{"formula": "titanium molybdenum carbide (TiMoC)", "sg": "P3m1", "case": "biaxial ε_∥ = +1.2%, (10-10) plane", "xc": "PBE", "c [Å]": 4.882}
{"formula": "iron bromide (FeBr₂)", "case": "isolated sheet, +3% equibiaxial in-plane strain", "xc": "HSE06", "remark": "doubtful: this k-mesh is coarse for a metal", "work function Φ [eV]": 5.4}
{"formula": "NaCl-type CaTe", "xc": "PBEsol", "lattice parameter a [Å]": 6.300, "density [g/cm^3]": 4.455, "nearest-neighbor distance averaged over all atoms [Å]": 3.150, "measured": "a = 6.356 Å (NaCl type, 298 K), density = 4.33 g/cm³ (B1)"}
{"formula": "CoNi2Ge6", "sg": "I4/mmm", "case": "-1% biaxial strain in the (001) plane", "xc": "PBE", "mean atomic volume [A^3/atom]": 16}
{"formula": "PbSi₅Ge₆", "sg": "P3m1", "case": "ε_[0001] = +1.5%, uniaxial", "xc": "r2SCAN", "average Poisson strain [%]": -0.241}
{"formula": "Pt₂GeSi", "sg": "P2₁/m", "xc": "PBEsol", "lattice parameter a [Å]": 5.661, "b lattice parameter [Å]": 3.641, "c [Å]": 6.050, "density [g/cm^3]": 13.07, "nearest-neighbor distance averaged over all atoms [Å]": 2.445, "β angle of the conventional unit cell [deg]": 90.26}
{"formula": "indium telluride (InTe)", "sg": "P-6m2", "xc": "LDA", "lowest optical phonon frequency at Γ (imaginary shown as negative) [cm⁻¹]": 17.77}
{"formula": "1T-HfS₂", "sg": "P-3m1", "xc": "HSE06@PBE", "calculated lowest direct band-gap energy E_dir [eV]": 2.776}
{"formula": "Rh-Pt-Pd-Au compound RhPt₂Pd₂Au₃", "sg": "P2/m", "xc": "PBE", "shortest bond length from Au to its first coordination sphere [Å]": 2.808, "distance from gold to the furthest atom in its first coordination sphere [Å]": 2.917}
{"formula": "antifluorite Mg₂Sn", "case": "+1.5% [001]/[110] shear strain", "xc": "PBE", "remark": "without LO-TO splitting", "maximum zone-center phonon frequency (no LO-TO splitting) [cm⁻¹]": 210, "measured": "unstrained Mg2Sn (antifluorite, Fm-3m): highest zone-centre phonon = 221 cm⁻¹ (ceramic, 300 K, Raman spectroscopy)"}
{"formula": "tin molybdenum sulfide (SnMoS₄)", "sg": "P-6m2", "case": "biaxial ε_∥ = +2%, (0001) plane", "xc": "PBE+D3(BJ)", "strain perpendicular to the (0001) plane [%]": -0.853}
{"formula": "manganese telluride (MnTe)", "sg": "P6₃/mmc", "case": "external pressure of 2 GPa", "xc": "PBEsol", "lattice parameter a [Å]": 3.925, "c [Å]": 6.131, "density [g/cm^3]": 7.410, "nearest-neighbor distance averaged over all atoms [Å]": 2.736, "shortest bond length from Mn to its first coordination sphere [Å]": 2.736, "distance from manganese to the furthest atom in its first coordination sphere [Å]": 3.065, "measured": "MnTe (hP4, P63/mmc) at ambient pressure: a = 4.14 Å; MnTe (hexagonal, P63/mmc) at ambient pressure: density = 6 g/cm³ (298 K)"}
{"formula": "lanthanum yttrium niobium oxide (LaYNb₂O₈)", "sg": "C2", "xc": "SevenNet-l3i5 (machine-learned potential)", "remark": "without LO-TO splitting", "maximum zone-center phonon frequency (no LO-TO splitting) [cm⁻¹]": 773}
{"formula": "hcp Ni", "case": "ε_[1-100] = -0.8%, uniaxial", "xc": "MEAM (force field)", "remark": "without LO-TO splitting", "maximum zone-center phonon frequency (no LO-TO splitting) [cm⁻¹]": 309}
{"formula": "zincblende GaSb", "sg": "F-43m", "case": "biaxial ε_∥ = -2%, (001) plane", "xc": "LDA", "energy difference ΔE with respect to the unstrained lattice [meV per atom]": 6.494, "avg. in-plane stress (+ = tension) [GPa]": -1.919}
{"formula": "vanadium nickel silicide (VNi₃Si₈)", "sg": "Cmmm", "xc": "r2SCAN", "remark": "doubtful: it includes the strain energy of another functional's geometry", "enthalpy of formation [eV per atom]": -0.2}
{"formula": "strontium titanium oxide (SrTiO₃)", "sg": "P4mm", "case": "biaxial ε_∥ = +1.6%, (001) plane", "xc": "MACE-MPA-0 (machine-learned potential)", "remark": "doubtful: the cell's symmetry or starting geometry may have kept it from a lower structure", "mean atomic volume [A^3/atom]": 12, "measured": "unstrained SrTiO3 (Pm-3m): volume = 11.91 Å³/atom (diffraction)"}
{"formula": "PtNi₃GeSi₃", "sg": "Pm", "case": "biaxial ε_∥ = -1%, (001) plane", "xc": "MACE-MPA-0 (machine-learned potential)", "energy difference ΔE with respect to the unstrained lattice [meV per atom]": 1.893, "avg. in-plane stress (+ = tension) [GPa]": -2.305}
{"formula": "magnesium tin bromide (Mg₂SnBr₆)", "case": "isolated sheet, -3% equibiaxial in-plane strain", "xc": "PBE", "conduction band minimum below the vacuum level [eV]": 3.5}
{"formula": "Ti₄GaC₂Bi", "sg": "P-6m2", "case": "under uniaxial strain of +1.5% in the [0001] direction, other dimensions fixed", "xc": "RPBE", "calculated E_gap [eV]": 0.0}
{"formula": "KNbO3", "sg": "P4mm", "case": "-2.25% uniaxial strain along [110], other dimensions held", "xc": "r2SCAN+D3(BJ)-ATM", "remark": "without LO-TO splitting", "maximum zone-center phonon frequency (no LO-TO splitting) [cm⁻¹]": 625, "measured": "unstrained KNbO3 (orthorhombic perovskite, Amm2): highest zone-centre phonon = 600 cm⁻¹ (ceramic, 300 K, Raman)"}
{"formula": "barium calcium hafnium oxide (BaCaHf₂O₆)", "sg": "Pmm2", "xc": "revPBE", "calculated lowest direct band-gap energy E_dir [eV]": 3.946}
{"formula": "lutetium cobalt tin germanide (LuCo₂SnGe)", "sg": "I4mm", "xc": "PET-OMat-S (machine-learned potential)", "mean atomic volume [A^3/atom]": 17}
{"formula": "tantalum niobium carbide (TaNbC₂)", "sg": "P-6m2", "case": "biaxial ε_∥ = +1.6%, (0001) plane", "xc": "PET-OMat-S (machine-learned potential)", "mean atomic volume [A^3/atom]": 14}
{"formula": "BaSb2O6", "sg": "P-31m", "case": "-3.6% biaxial strain in the (11-20) plane", "xc": "PBEsol", "total (electronic + ionic) dielectric constant": 9}
{"formula": "GeSi₂O₆", "sg": "C2", "case": "under uniaxial strain of +2.4% in the [001] direction, other dimensions fixed", "xc": "LDA", "remark": "doubtful", "hole effective mass (harmonic mean over directions) [m0]": 3.557}
{"formula": "SnSiO4", "sg": "Cmmm", "case": "+1.6% biaxial strain in the (100) plane", "xc": "PBE", "lattice parameter a [Å]": 6.280, "b lattice parameter [Å]": 6.611, "c [Å]": 3.028, "density [g/cm^3]": 5.569, "nearest-neighbor distance averaged over all atoms [Å]": 1.861, "shortest bond length from Sn to its first coordination sphere [Å]": 2.043}
{"formula": "Ru-Co compound Ru₃Co", "sg": "Pmm2", "case": "lattice parameters set to Ru₃Pt values", "xc": "LDA", "electronic DOS in a window of about ±0.2 eV centered on the Fermi energy [states/eV per atom]": 1.207, "Fermi-surface average of v_F [10⁵ m/s]": 3.227, "spin polarization near E_F [%]": 3.37, "highest spin moment of any atom [μB]": 0.383}
{"formula": "Hf-Nb-Ta-Mo compound HfNbTa₂Mo₄", "sg": "P4/mmm", "xc": "r2SCAN", "enthalpy of formation [eV per atom]": -0.1}
{"formula": "barium ruthenium tantalum oxide (Ba₂RuTaO₆)", "sg": "P4/mmm", "xc": "PBE", "enthalpy of formation [eV per atom]": -2.5}
{"formula": "titanium tantalum nitride (Ti₂Ta₃N₅)", "sg": "R-3m", "case": "external pressure of 20 GPa", "xc": "r2SCAN", "mean atomic volume [A^3/atom]": 10}
{"formula": "Co-Al compound CoAl", "sg": "Pmm2", "xc": "PBE", "distance from aluminum to the furthest atom in its first coordination sphere [Å]": 3.070}